Compound & Symmetry & Case & Functional & Theoretical band gap [eV] & expt. \\
\hline
Cu & Fm-3m & no spin & r2SCAN+rVV10 & 0.0 & Cu (Fm-3m): band gap 0 eV (a metal, no gap) \\
Bi4GeTe7 & P-3m1 & - & HSE06 & 1.0 & band gap 0.22 eV (0 K) \\
Be$_{8}$Cd$_{8}$Ge$_{16}$AsP$_{31}$ & P1 & - & r2SCANh & 1.7 & - \\
Cd$_{31}$FeO$_{16}$Te$_{16}$ & C2 & - & HSE06 & 0.4 & - \\
PtGeSe & Pca2$_{1}$ & - & an optimally tuned hybrid with spin-orbit coupling & 0.8 & - \\
In$_{7}$ZrV$_{8}$O$_{32}$ & C2/m & - & PBEsol & 0.0 & - \\
Sc5Sn2Bi2 & Cmce & - & r2SCAN+rVV10 & 0.0 & - \\
Na2Pb3I8 & C2/m & - & HSE06 & 3.4 & - \\
MgHgO2 & R-3m & - & G0W0 with spin-orbit coupling & 3.4 & - \\
ScFeSi & Pnma & - & r2SCAN & 0.0 & - \\
Cd$_{2}$P$_{2}$Se$_{6}$ & R-3 & - & vdW-DF-cx & 1.2 & band gap 2.28 eV (rhombohedral) \\
Y$_{16}$Zr$_{15}$SnO$_{56}$ & R-3m & - & HSE06 & 4.5 & - \\
Ag$_{2}$InAlO$_{4}$ & P-3m1 & - & G0W0 with spin-orbit coupling & 2.1 & - \\
Ag$_{2}$CdSiTeS$_{3}$ & Cm & - & evGW0 & 1.8 & - \\
CdInSbTe & R3m & - & DD-r2SCANH with spin-orbit coupling & 0.7 & - \\
Ba$_{5}$Si$_{2}$N$_{6}$ & P2$_{1}$2$_{1}$2$_{1}$ & - & DD-r2SCANH with spin-orbit coupling & 2.9 & - \\